Computed values

Formula	Symmetry	System	expt.	Theory	Remark	Result
TiAlGe	Cmcm	(010) surface	-	r2SCAN	-	work function φ 4.14 eV
(110) Ca2Al2O5 surface	Ima2, orthorhombic	-	-	r2SCAN	-	surface formation energy 1.53 J m⁻²
CuAlTe2	I-42d, tetragonal	-	band gap 2.06 eV (chalcopyrite, 300 K)	HISS	-	band gap calculated with HISS 2.56 eV; offset of the lowest direct gap above the band gap calculated with HISS 0.01 eV
ZnTiNb2O8	C2/c, monoclinic	temperature: 300, grain: 20	-	HSE06	-	κL along c at 300 K (HSE06, phonon BTE) 4.63 W/m·K
BaCrF7	P21/c, monoclinic	-	-	HSE06	-	calculated bandgap 0.15 eV
NbMo2O6	P42/mnm, tetragonal	-	-	HSE06	-	calculated bandgap 0.67 eV
La2YSb2	Pnma	-	-	PBEsol	-	E_f -0.95 eV per atom
Y2Cu2Ge3	Cmcm, orthorhombic	spin-orbit: if heavy	-	phonons alone in r²SCAN, at 300 K	-	ρph(300 K) 57.58 micro-ohm cm; electron mean free path λ at 300 K (r2SCAN, with any SOC correction) 4.5 nm
MnAl2O4 spinel	-	temperature: 100	-	r²SCAN+U	without scattering by spins	lattice thermal conductivity along the most conductive direction at 100 K (BTE, r2SCAN+U) 169.91 W/m·K; r2SCAN+U BTE mean phonon thermal conductivity at 100 K neglecting phonon-isotope scattering 170.24 W/m·K; a-axis lattice thermal conductivity κ_lat at 100 K (r2SCAN+U, phonon BTE) 169.91 W/m·K; b-axis lattice thermal conductivity κl at T = 100 K from Boltzmann transport theory at the r²SCAN+U level 169.91 W/m·K; r²SCAN+U Boltzmann transport lattice thermal conductivity κ_lat along [001] at 100 K 169.91 W/m·K
Ni2MnGa	I4/mmm, tetragonal	-	-	r2SCAN	-	volume per atom 12.0 Å³ per atom
(001) Ca2Y2O5 surface	Cmce, orthorhombic	-	-	r2SCAN	-	surface formation energy 1.30 J m⁻²
MgHgSn2As4	I-4	-	-	r²SCAN+rVV10	-	r2SCAN phonon thermal conductivity in the a direction at 300 K from Boltzmann transport theory 2.50 W/m·K; r2SCAN lattice thermal conductivity κL in the b direction at 300 K from the phonon Boltzmann equation 2.50 W/m·K; κL,c(300 K) from DFT (r2SCAN) + phonon BTE 2.10 W/m·K; phonon mean free path at 50% cumulative lattice thermal conductivity at 300 K (BTE, r2SCAN) 61.5 nm; direction-averaged phonon thermal conductivity of the isotopically pure crystal at 300 K from the Boltzmann transport equation with r2SCAN 2.39 W/m·K; Γ_4ph/Γ_total of heat-carrying phonons at 300 K (r2SCAN, BTE) 27.8 %
LaCoGe2	Cmcm, orthorhombic	-	-	r2SCAN	-	shear modulus μ 54 GPa; E-modulus 136 GPa
GaTa4Se8	F-43m	-	volume 21.37 Å³/atom (293 K, diffraction)	r2SCAN	-	volume per atom 21.9 Å³ per atom
Ba2As	I4/mmm, tetragonal	-	-	r²SCAN+rVV10	-	density ρ 5.23 g/cm^3; energy relative to competing phases 65 meV per atom; density of states at the Fermi level 0.488 per eV per atom
Ni4Al	I4/m, tetragonal	compare: mixture	-	LDA	-	LDA-calculated energy gap 0.00 eV